Calculated properties

GeZrO4 in Cmmm, no. 65 by HSE06@PBE => calculated direct gap Eg,dir 3.211 eV
chalcopyrite CuInSe2 in I-42d, no. 122, (110) face, 8.3 Å thin film by PBE+D3(BJ) => calculated direct gap Eg,dir 0.729 eV [observed: bulk CuInSe2 (chalcopyrite, I-42d): band gap 1.04 eV (single crystal, 300 K, spectroscopic ellipsometry)]
CdHg2S3 in P3m1, (11-20) surface, 6.3 Å film by LDA => calculated direct gap Eg,dir 1.029 eV
Pb4SnS5 in Immm, no. 71 by LDA (remark: doubtful: the gap is so narrow that the bands may be crossed or inverted) => calculated direct gap Eg,dir 0.107 eV
ZnSiO3 in C2/m, no. 12, (100) face, 5.9 Å thin film by HSE06@PBE => calculated direct gap Eg,dir 4.898 eV
ordered TiS1.5Se0.5 in Cm, no. 8, two-dimensional structure, thickness of 2 layers by PBE+D3(BJ) => calculated direct gap Eg,dir 0.297 eV
ordered InGa0.5Al0.5O3 in R-3, no. 148 by PBEsol => calculated direct gap Eg,dir 1.972 eV
MgZnO2 in C2/m by HSEsol => calculated direct gap Eg,dir 4.239 eV [observed: MgZnO2 (alloy, P63mc): band gap 4.5 eV (film)]
wurtzite Si0.5Ge0.5 in P63mc, no. 186, (11-20) face, 11.9 Å thick hydrogen-passivated film by HSE06@PBE => calculated direct gap Eg,dir 2.185 eV
Li2AgCl3 in Immm, no. 71, (010) face, 10.5 Å thin film by HSE06 => calculated direct gap Eg,dir 4.639 eV
BiSbTe3 in R3m, no. 160, two-dimensional structure, thickness of 3 layers by RPBE+D3 => calculated direct gap Eg,dir 0.365 eV
Al2NP in R3m, no. 160, (11-20) face, 8.7 Å thin film by HSE06 => calculated direct gap Eg,dir 1.771 eV
Ga2AlAs3 in Imm2, no. 44, (010) face, 18.1 Å thin film by r2SCAN => calculated direct gap Eg,dir 1.647 eV
MgO in Fm-3m, no. 225, (001) face, 4.3 Å thin film by GLLB-SC => calculated direct gap Eg,dir 7.476 eV [observed: bulk MgO (rock-salt, Fm-3m): band gap 7.8 eV (approximate)]
NaAsF6, (001) film, about 8 Å thick (on the ordered crystal's own axes), with Cl for the outermost F by HSE06 => calculated direct gap Eg,dir 5.450 eV
zinc-blende GaP in F-43m by HSE06@PBE => calculated direct gap Eg,dir 2.450 eV [observed: smallest direct gap 2.78 eV (298 K, at zone centre)]